ordered Sc$_{0.5}$Al$_{0.5}$N (P4/mmm), +1.2% (001) biaxial strain / PBEsol / volume 10.1 Å³/atom
K$_2$Te (Cmcm) / PBEsol / volume 37.9 Å³/atom; vs lab value: K2Te (Fm-3m): volume = 45.15 Å³/atom (diffraction)
Fe$_3$O$_4$ (Fd$\bar{3}$m) / PBEsol (remark: doubtful: the run may have ended in a false, metastable or unconverged electronic or spin state) / volume 9.3 Å³/atom; vs lab value: volume = 10.56 Å³/atom (diffraction)
NaH2N (Pmmn) / r2SCAN+D4 / volume 9.3 Å³/atom; vs lab value: NaH2N (Fddd): volume = 11.79 Å³/atom (diffraction)
AuNCO (R$\bar{3}$), pressurized to 4 GPa / PBEsol / volume 15.6 Å³/atom
Rb2NaRhF6 (Fm-3m, no. 225) / HSE06 / volume 15.6 Å³/atom; vs lab value: volume = 15.31 Å³/atom (diffraction)
TiNi3Pt (Cm) / r2SCAN+rVV10 / volume 12.2 Å³/atom
half-Heusler ScPdSb / mBEEF / volume 21.0 Å³/atom
LiAlO2 (I-42d) / LDA / volume 9.7 Å³/atom; vs lab value: LiAlO2 (P41212): volume = 10.43 Å³/atom (345 K, diffraction)
Ru$_2$PtCuAl$_2$ (C2) / HSE03+SOC / volume 13.6 Å³/atom
BaSrAsI (R3m), -1.6% (11$\bar{2}$0) biaxial strain / HSE06 / volume 38.3 Å³/atom
InN (F$\bar{4}$3m) / GFN1-xTB (tight binding) / volume 17.4 Å³/atom; vs lab value: InN (P63mc): volume = 15.39 Å³/atom (diffraction)
MgCd$_5$Zn$_4$Sn$_2$ (I4/mmm) / PET-OMAD-S (machine-learned potential) / volume 19.7 Å³/atom
Cs$_2$HgGeS$_4$ (C2) / PBEsol / volume 29.9 Å³/atom
Ti$_3$Zn$_2$Ga (P4/mmm) / HSEsol / volume 14.9 Å³/atom
In3Ga2P4Sb (R3m) / PET-OMat-S (machine-learned potential) / volume 25.9 Å³/atom